HSE06 predicts that farringtonite Mg3(PO4)2 (P21/c) has a calculated energy gap of 7.08 eV.
When SrTe (Fm-3m) is measured, the smallest direct gap is 3.6 eV (optical spectroscopy). CAM-B3LYP predicts that rock-salt SrTe (Fm-3m) (on the r2SCAN+rVV10 structure) has a calculated energy gap of 5.12 eV.
Measurements on NaS2Yb (R-3m) find a band gap of 2.7 eV (optical absorption). PBE+D3 gives NaS2Yb (R-3m) a calculated energy gap of 0.00 eV.
HISS gives columbite CaNb2O6 (r2SCAN-optimized structure) a calculated energy gap of 6.14 eV.
Experiment gives HgIn2Te4 (I-4) a band gap of 0.86 eV (defect chalcopyrite, 298 K, structure assignment uncertain). vdW-DF3-opt2 gives defect chalcopyrite HgIn2Te4 (I-4) a calculated energy gap of 0.38 eV.
As measured, GeIn2Li2Se6 (Cc) has a band gap of 2.3 eV. LC-ωPBE predicts that GeIn2Li2Se6 (Cc) (r2SCAN+rVV10 optimized structure) has a calculated energy gap of 6.75 eV.
Experimentally, SeSr (Fm-3m) has a band gap of 3.81 eV (NaCl type, single crystal, 2 K, indirect, X conduction band to Gamma valence band). revPBE+D3 predicts that rocksalt SeSr has a calculated energy gap of 2.24 eV.
HISS gives K2AgIn3Se6 (C2/c) (on the r2SCAN+rVV10 structure) a calculated energy gap of 2.49 eV.